With PBE+rVV10L, we obtain for the Pb_{Tl} defect (next to 6 Br) in hexagonal Tl3ClBr2 [P-6m2, hexagonal] (1 in every 12, with -2.4% equibiaxial strain parallel to (0001) in the ordered crystal's frame) a calculated maximum bandgap in the neighbourhood of the Fermi energy of 2.042 eV and a calculated energy gap between occupied and unoccupied states of 0.000 eV.

Calculations on a (001)-oriented film of SnO2 (~8 Å thick, outermost O replaced by Se) with DFT (PBEsol) yield a ⟨d_NN⟩ of 2.158 Å, a thickness between the outermost atoms of 8.423 Å and a separation between a replacement atom and the closest atom in the rest of the thin film of 2.553 Å.

With DFT-LDA, we obtain for the (11-20) surface of trigonal BaSi2 [P-3m1] (6.1 Å film) an average DOS within approximately ±0.2 eV of the Fermi level of 0.502 states/eV per atom.

Calculations on the neutral N_{C} defect in orthorhombic Ti4CN3 [Pmmm, orthorhombic] (32-atom supercell) with DFT-LDA yield an average DOS within approximately ±0.4 eV of the Fermi level of 0.378 states/eV per atom.

With HSE06 hybrid DFT, we obtain for the monoclinic Al4P2AsSb(010) surface [Cm, monoclinic] (8.1-Å-thick slab) a calculated energy band gap of 1.79 eV.

Calculations on tetragonal CoCu [P4/mmm, tetragonal] with revTPSS (remark: doubtful: it includes the strain energy of another functional's geometry) yield a mixing energy relative to Cu and Co in the Fm-3m structure of 156.1 meV/atom.

Calculations on the trigonal ordered Sn0.25Si0.25Ge0.5(11-20) surface [P3m1, trigonal] (d_slab = 6.2 Å, hydrogen termination) with PET-OMAD-S (machine-learned potential) yield a surface energy referenced to the bulk and molecular H2 of 0.247 J/m².

With DFT (PBE), we obtain for a neutral V vacancy in Ta2VC3 [P-3m1] (24-atom cell) an avg. 1NN radial relaxation around the defect (+ outward, − inward) of 0.044 Å and a maximum change in position of a host atom of 0.100 Å.

Calculations on the neutral Li_{i} defect in rhombohedral ordered Mg0.5Zn0.5O [R3m, rhombohedral] (28-atom supercell under +3% (0001) biaxial strain ({111} of the parent cubic lattice)) with DFT (PBE) yield a maximum change in position of a host atom of 0.178 Å.

With LAK, we obtain for the rhombohedral SrSnSe2(11-20) surface [R-3m, rhombohedral] (8.8-Å-thick slab) an E_vac − E_CBM of 2.34 eV.

Calculations on the orthorhombic PtPdGe2(100) surface [Pmn21, orthorhombic] (3.7-Å-thick slab) with AM05 (remark: doubtful: it includes the strain energy of another functional's geometry) yield an E_surf of 1.08 J/m².

Calculations on beta-quartz GeO2 with HSE06 hybrid DFT yield a calculated energy band gap of 5.13 eV. As measured, GeO2 (rutile, P42/mnm) has a band gap of 4.68 eV (10 K, optical absorption).